DFT results

Compound; Space group; expt.; Theory; Average volume per atom [A^3/atom]
Be4BaSi3; P4/mmm; -; DFT-r2SCAN; 16.7
TaS2Cl2; C2/m; -; r2SCAN+rVV10; 21.5
wurtzite AlN; P63mc; volume 10.43 Å³/atom (diffraction); r2SCAN+rVV10; 10.4
Ba2AgGe2; Cmcm; -; DFT-PBE; 31.0
Sn2TlO2Br; Cmcm; -; HSE06+D3; 25.2
CrBa2O5; C2/m; -; DFT-r2SCAN; 18.1
PtIrY2Ba; Pmmn; -; r2SCAN+rVV10; 28.7
Eu2PBr; R-3m; volume 30.39 Å³/atom (diffraction); r2SCAN+rVV10; 28.3
TaAgO3; R-3c; TaAgO3 (R3c): volume 12.10 Å³/atom (diffraction); r2SCAN+rVV10; 12.0
TiZnAg2O4; C2/m; -; r2SCAN+rVV10; 12.4
In2Tm; Cmmm; -; DFT-r2SCAN; 24.4
MoN2; P63/mmc; -; DFT-r2SCAN; 9.4